{"formula": "alpha-quartz germanium dioxide", "xc": "HSE06 hybrid DFT", "computed minimum direct energy gap [eV]": 5.571, "experiment": "band gap = 6.6 eV (hexagonal, quartz type)"}
{"formula": "B5N2P2As", "sg": "I-4m2", "case": "-2% uniaxial strain along [001]", "xc": "r2SCAN50", "computed minimum direct energy gap [eV]": 3.409}
{"formula": "Ga2SeTe2", "sg": "Cc", "case": "-1.5% biaxial strain in the (010) plane, other dimensions held", "xc": "HSE06 hybrid DFT", "computed minimum direct energy gap [eV]": 1.898, "experiment": "unstrained Ga2SeTe2 (defect zincblende with ordered vacancy planes, F-43m): band gap = 1.22 eV (optical transmission and reflectance)"}
{"formula": "orthorhombic silicon disulfide", "sg": "Ibam", "case": "+5.4% shear strain between [100] and [010]", "xc": "HSE06+D3(BJ)", "computed minimum direct energy gap [eV]": 4.269}
{"formula": "Pb6S5Se", "sg": "C2/m", "xc": "r2SCAN meta-GGA", "computed minimum direct energy gap [eV]": 0.685}
{"formula": "SrCdOTe", "sg": "P6_3mc", "xc": "r2SCAN+D3(BJ)-ATM", "computed minimum direct energy gap [eV]": 1.725}
{"formula": "ThO2", "sg": "Fm-3m", "xc": "HSE06 hybrid DFT", "computed minimum direct energy gap [eV]": 6.263, "experiment": "band gap = 5.75 eV"}
{"formula": "ScInGaN3", "sg": "P3m1", "case": "+0.75% uniaxial strain along [0001]", "xc": "PBE0", "computed minimum direct energy gap [eV]": 3.498}
{"formula": "Pb3SnO6", "sg": "R-3", "case": "at 6 GPa", "xc": "PBEsol0", "computed minimum direct energy gap [eV]": 3.820}
{"formula": "MgZnS2", "sg": "I-42d", "case": "at 1 GPa", "xc": "r2SCAN meta-GGA", "computed minimum direct energy gap [eV]": 3.463}
{"formula": "ordered KBr0.2I0.8", "sg": "I4/mmm", "xc": "DFT-LDA", "computed minimum direct energy gap [eV]": 3.543}
{"formula": "BiNbO4 (bismuth niobate)", "sg": "Cmc2_1", "case": "-1% biaxial strain in the (001) plane", "xc": "PBEsol0", "computed minimum direct energy gap [eV]": 4.611, "experiment": "unstrained BiNbO4 (P-1): band gap = 3.36 eV (powder, diffuse reflectance)"}
{"formula": "NaMgAs", "sg": "P4/nmm", "xc": "HSE06 hybrid DFT", "computed minimum direct energy gap [eV]": 1.783}
{"formula": "Ba2SrCaSe4", "sg": "P2/m", "xc": "HSE06 hybrid DFT", "computed minimum direct energy gap [eV]": 2.850}
{"formula": "Hg2AsI2", "sg": "P-1", "xc": "rVV10", "computed minimum direct energy gap [eV]": 1.522}
{"formula": "LaNaOTe", "sg": "P4/nmm", "xc": "r2SCAN meta-GGA", "computed minimum direct energy gap [eV]": 2.938}
{"formula": "Sr2ScPO6", "sg": "Fm-3m", "xc": "WC", "computed minimum direct energy gap [eV]": 3.772}
{"formula": "KB2SbO6", "sg": "R-3", "xc": "DD-r2SCANH", "computed minimum direct energy gap [eV]": 8.362}
{"formula": "Mg2AsN3", "sg": "Cmc2_1", "case": "on the lattice of Mg2SbN3", "xc": "BLYP", "computed minimum direct energy gap [eV]": 2.239}
{"formula": "MgInAlTe4", "sg": "I-4", "case": "+2% uniaxial strain along [100], other dimensions held", "xc": "r2SCAN meta-GGA", "computed minimum direct energy gap [eV]": 2.074}
{"formula": "ordered Si0.5Ge0.5", "sg": "P3m1", "case": "at 4.5 GPa", "xc": "GLLB-SC", "computed minimum direct energy gap [eV]": 1.274}
{"formula": "La4N2S3", "sg": "C2/c", "xc": "HSE06 hybrid DFT", "computed minimum direct energy gap [eV]": 2.674}
{"formula": "BaSr2Hf3O9", "sg": "P4/mmm", "xc": "mBEEF", "computed minimum direct energy gap [eV]": 4.516}
{"formula": "BaCa2Bi2", "sg": "P-3m1", "xc": "HSE06 hybrid DFT", "computed minimum direct energy gap [eV]": 1.671}